Simulation summary

compound; space group; system; experimental value; method; remark; result
HfRa2O4; Pbam; -; -; HSE06; -; "theoretical E_g^dir 4.21 eV; mass per unit volume 9.24 g cm⁻³; E_compound − E_competing phases 177 meV per atom"
Zn2SiSe4; I-4; -; -; r²SCAN; -; ion-clamped dielectric constant (r²SCAN) 6.57
SnCu2CaGeTe4; Cm; -; -; r2SCAN+rVV10; -; "frequency of the lowest-lying optical mode -7 1/cm; highest zone-centre vibrational frequency including the LO shift 224 1/cm"
Ca3Y3Bi2Te4; P-3m1; (01-14) surface; -; r2SCAN+rVV10; -; vacuum work function 3.08 eV
V4Ba6SeS15; Cc; -; -; r²SCAN; -; "mass per unit volume 3.45 g cm⁻³; E_compound − E_competing phases 15 meV per atom; energy of cohesion 4.67 eV atom⁻¹"
LaBO3; Pnma; -; volume = 12.52 Å³/atom (diffraction); r²SCAN; -; cell volume per atom 12.4 Å³ per atom
AlGaRe2Si2; P4mm; -; -; HSEsol; -; "theoretical E_g^dir 1.45 eV; theoretical band gap including spin-orbit coupling 0.73 eV; mass per unit volume 10.97 g cm⁻³; E_compound − E_competing phases -7 meV per atom"
CuAu-ordered In0.5Ga0.5P; -; -; -; an optimally tuned hybrid (PBE-based); -; "tuned short-range Hartree–Fock exchange fraction 21.9 %; spread Ω of the Wannier function used in the optimal tuning 3.51 Å²"
spinel In2ZnS4; -; bands: hse06, direction: fastest, kelvin: 300, field: 100, length: 50, height: 0.7; -; ensemble Monte Carlo (on r2SCAN's valleys corrected by HSE06, with an input set by hand); with an input chosen by hand; "electron v_d,max 1.87 10⁷ cm/s; field required for 90% of maximum electron velocity 48 kV/cm; field strength at which the electron drift velocity v_d peaks 65 kV/cm; drop in electron drift velocity from its peak to its value at twice the peak field 27 %; drift velocity of electrons in an electric field of 100 kV/cm 1.56 10⁷ cm/s; mean electron energy ⟨E⟩ (F = 100 kV/cm) 0.584 eV"
IrNaSe2; Fd-3m; -; -; r2SCAN+rVV10; -; "shear modulus 43 GPa; modulus of elasticity 109 GPa"
Hf4Cr3K2Si3O24; C2; -; -; HSE06; -; theoretical E_g^dir 2.89 eV
Zr2HfB6; R-3m; spin-orbit: if heavy; -; Ziman's formula (on r2SCAN's electron-phonon coupling, with PBEsol's spin-orbit correction); -; temperature coefficient of the phonon-limited resistivity at room temperature (r2SCAN, with any spin-orbit correction) 0.512 % per K